LAK gives Pb2CdS2Se [P3m1] a mean atomic volume of 27 Å3/atom.
PET-OMAD-S (machine-learned potential) predicts that Al2In2P3Sb [Cmm2, #35] has a mean atomic volume of 25 Å3/atom.
PBE+U predicts that Ni3LaSr2O7 [Pmm2, #25] has a mean atomic volume of 14 Å3/atom.
PET-MAD-S 1.6 (machine-learned potential) predicts that Nb3Ta4C7 [R-3m, #166] has a mean atomic volume of 11 Å3/atom.
PET-MAD-S 1.6 (machine-learned potential) gives SrPd2AsBi [I4mm, #107] a mean atomic volume of 23 Å3/atom.
rigid-ion Morse (force field) gives rutile tin dioxide [P42/mnm, #136] (-2% uniaxial strain parallel to [001]) a mean atomic volume of 12 Å3/atom. In experiments on unstrained SnO2 (P42/mnm), the volume is 11.92 Å³/atom (diffraction).
PBE+D3(BJ) gives ReMo3S6Se2 [P-6m2, #187] (+0.5% uniaxial strain parallel to [1-100]) a mean atomic volume of 18 Å3/atom.
MACE-MPA-0 (machine-learned potential) gives ordered Sn0.125Si0.875C [P3m1, #156] a mean atomic volume of 11 Å3/atom.
DFT (PBEsol) predicts that ruthenium(IV) oxide [P42/mnm, #136] has a mean atomic volume of 10 Å3/atom. In the lab, RuO2 (P42/mnm) shows a volume of 10.46 Å³/atom (diffraction).
MACE-MPA-0 (machine-learned potential) gives Sn2NiCu4Ag [Pm, #6] (+1.6% isotropic strain within the (010) plane) a mean atomic volume of 15 Å3/atom.
DFT-LDA predicts that Al2Ta5TiC4 [P3m1, #156] (-1.6% uniaxial strain parallel to [11-20]) has a mean atomic volume of 13 Å3/atom.
PET-OMat-S (machine-learned potential) gives Co2Fe3O5 [R-3m, #166] (remark: doubtful: it relaxed to a cell whose proportions differ from the given one's by over 8%) a mean atomic volume of 10 Å3/atom.
SevenNet-0 (machine-learned potential) gives Mo4W4Nb3Ta [Cm, #8] (+3% uniaxial strain parallel to [100]) a mean atomic volume of 17 Å3/atom.
r2SCAN meta-GGA predicts that B82 InNi2 has a mean atomic volume of 14 Å3/atom. When it is measured, the volume is 12.97 Å³/atom (diffraction).
PET-OMAD-S (machine-learned potential) predicts that SiC [P63/mmc] has a mean atomic volume of 11 Å3/atom. Measurements on SiC (24-layer polytype, R3m) find a volume of 10.37 Å³/atom (diffraction).
DFT (PBE) gives 3R-LiTiS2 [R-3m] a mean atomic volume of 16 Å3/atom. Experimentally, LiTiS2 (P-3m1) has a volume of 16.03 Å³/atom (diffraction).
SevenNet-l3i5 (machine-learned potential) predicts that ordered Mg0.5Zn0.5O [P3m1, #156] (-3% isotropic strain within the (0001) plane) has a mean atomic volume of 12 Å3/atom.
MACE-MPA-0 (machine-learned potential) predicts that SnAuNi2 [Fm-3m, #225] has a mean atomic volume of 15 Å3/atom.
PBE+D3(BJ) gives ZrSnSe4 [P-3m1] a mean atomic volume of 25 Å3/atom.
MS2 gives Pd2ThH2 [P6/mmm, #191] a mean atomic volume of 13 Å3/atom.
DFT (PBEsol) predicts that InGaPSb [R3m, #160] (+1.6% uniaxial strain parallel to [0001]) has a mean atomic volume of 27 Å3/atom.
r²SCAN+D3(BJ) gives MoSTe [R3m, #160] (-2.4% isotropic strain within the (0001) plane) a mean atomic volume of 21 Å3/atom.
PET-MAD-S 1.6 (machine-learned potential) predicts that Zr2CN [P4/mmm, #123] (+1.5% uniaxial strain parallel to [100]) has a mean atomic volume of 13 Å3/atom.
PET-OMAD-S (machine-learned potential) gives ordered Zr0.25Hf0.75Si [Pm, #6] a mean atomic volume of 17 Å3/atom.
PBE+D3(BJ) predicts that MoNb3S7Se [P3m1, #156] (+1% isotropic strain within the (0001) plane) has a mean atomic volume of 19 Å3/atom.
r2SCAN meta-GGA predicts that ordered Hf0.5Zr0.5O2 [Pc, #7] has a mean atomic volume of 12 Å3/atom.
PET-OMAD-S (machine-learned potential) gives W3HfC4 [P-43m, #215] a mean atomic volume of 13 Å3/atom.
GFN1-xTB (tight binding) predicts that wurtzite GaN [P63mc] (+2.4% biaxial strain in the (10-10) plane) has a mean atomic volume of 13 Å3/atom. When unstrained GaN (P63mc) is measured, the volume is 11.52 Å³/atom (diffraction).
PBE+SOC gives rock-salt GeTe [Fm-3m] (at 2 GPa) a mean atomic volume of 26 Å3/atom. In the lab, GeTe (Fm-3m) at ambient pressure shows a volume of 27.16 Å³/atom (diffraction).
DFT (PBE) predicts that Zn2MnTe3 [Cm, #8] (+0.8% uniaxial strain parallel to [100]) has a mean atomic volume of 30 Å3/atom.
SevenNet-0 (machine-learned potential) predicts that cesium strontium bromide [Pnma, #62] has a mean atomic volume of 42 Å3/atom.
r2SCAN meta-GGA predicts that CdZnSb4 [F222] has a mean atomic volume of 30 Å3/atom.